Computed values

1. CdSn2Se2Te [#156]: PET-OMAD-S (machine-learned potential) G_Hill 8.91 GPa, Young's modulus (Voigt–Reuss–Hill average) 25.03 GPa, elastic modulus C11 75.92 GPa, elastic modulus C12 37.10 GPa, elastic modulus C13 49.61 GPa, elastic modulus C33 45.06 GPa
2. tantalum niobium telluride Ta3NbTe8 [#166]: HSE06+D3(BJ) V/N 24.6 Å³ per atom
3. LuOBr [P4/nmm]: HSE theoretical smallest direct gap 5.600 eV
4. GaB4As3PSb [#1], under uniaxial strain of -2.4% in the [100] direction: TASK theoretical smallest direct gap 2.472 eV
5. BaMg2P2O8 [#147]: WC V/N 15.2 Å³ per atom
6. calcium magnesium carbide Ca3MgC6 [#6]: r²SCAN hole effective mass (harmonic mean over directions) 1.173 m_e, highest Gamma-point phonon wavenumber of the calculated cell 1741 1/cm
7. TiNbNi2Zn2 [P-3m1], at 10 GPa: rVV10 N(E) within ~0.2 eV of EF 0.439 states/eV per atom
8. hexagonal CdTe, under uniaxial strain of -1% in the [0001] direction: CHGNet 0.3.0 (machine-learned potential) (remark: without LO-TO splitting) highest phonon wavenumber at q = 0 (without LO–TO splitting) 107 1/cm; vs experimental value: unstrained CdTe (F-43m): highest zone-centre phonon = 141 cm⁻¹ (Raman scattering)
9. MnFeInGa intermetallic [#47], (010) in-plane biaxial strain of -3%: GGA-PBEsol (remark: doubtful: it relaxed to a cell whose proportions differ from the given one's by over 8%; without LO-TO splitting) highest phonon wavenumber at q = 0 (without LO–TO splitting) 263 1/cm
10. MgYSn2 intermetallic [#123]: PET-OMat-S (machine-learned potential) G_Hill 23.65 GPa, Young's modulus (Voigt–Reuss–Hill average) 62.23 GPa, elastic modulus C11 78.58 GPa, elastic modulus C12 48.09 GPa, elastic modulus C13 35.85 GPa, elastic modulus C33 111.5 GPa
11. NbZr3Ga2 [Fmm2]: GGA-PBEsol G_Hill 73.88 GPa, Young's modulus (Voigt–Reuss–Hill average) 186.3 GPa, direction-averaged ωp 3.718 eV, directionally averaged resistivity–mean free path product 12.79 10⁻¹⁶ Ω m², Poisson's ratio νH in the Hill approximation 0.261, aggregate compressional wave velocity VP 5.539 km/s
12. MnCuAl intermetallic [#129]: SevenNet-0 (machine-learned potential) G_Hill 68.33 GPa, Young's modulus (Voigt–Reuss–Hill average) 182.1 GPa, elastic modulus C11 251.4 GPa, elastic modulus C12 148.7 GPa, elastic modulus C13 158.8 GPa, elastic modulus C33 205.2 GPa